compound; space group; case; functional; remark; result; observed
Li6HfZr2N6; P-31m; -; r²SCAN; -; "shear modulus 124 GPa; Young's modulus 289 GPa"; -
K-jarosite (KFe3(SO4)2(OH)6); -; -; r2SCAN+U; -; bulk modulus 54 GPa; -
(001) triclinic YIn30MoSe40S8 surface; P1, no. 1; -; r2SCAN+rVV10; -; surface energy 0.35 J/m2; -
triclinic CuScTi2S6; P1, no. 1; -; r²SCAN; -; magnetic moment 0.00 μB/atom; -
monoclinic SnSiF6; C2/c, no. 15; -; r2SCAN+rVV10; -; formation energy -3.09 eV/atom; -
orthorhombic ZnInAl4As5Te; Pmc2_1, no. 26; -; r²SCAN; -; "density 4.44 g/cm³; energy above competing phases 26 meV/atom; cohesive energy 3.46 eV/atom"; -
orthorhombic scandium digermanide (ScGe2); Cmcm, no. 63; -; LDA; -; formation energy -0.68 eV/atom; -
triclinic Na2LaNiAl21O35; P-1, no. 2; -; r²SCAN; -; "shear modulus 95 GPa; Young's modulus 241 GPa"; -
tetragonal HfMnBi; P4/nmm, no. 129; -; r²SCAN; -; "largest atomic moment 3.44 μB; magnetisation 0.00 T; size of the spin polarisation at Fermi level 0.00 %; lead of parallel spins over the best other order -54 meV per magnetic atom"; -
rhombohedral CsNdTe2; R-3m, no. 166; -; r²SCAN; -; volume 42.1 Å³/atom; volume 40.78 Å³/atom (diffraction)
CsZr9Se12; P-62m; -; r²SCAN; the magnetic order is undecided; "largest atomic moment 0.37 μB; magnetisation 0.10 T; size of the spin polarisation at Fermi level 25 %; lead of parallel spins over the best other order 0.0 meV per magnetic atom"; -
spinel CdGa2O4; Fd-3m; interstitial H; the study of a defect (r2SCAN, against HSE06's band edges); -; defect's formation energy in mid-gap, under the growth that favours it 0.29 eV; -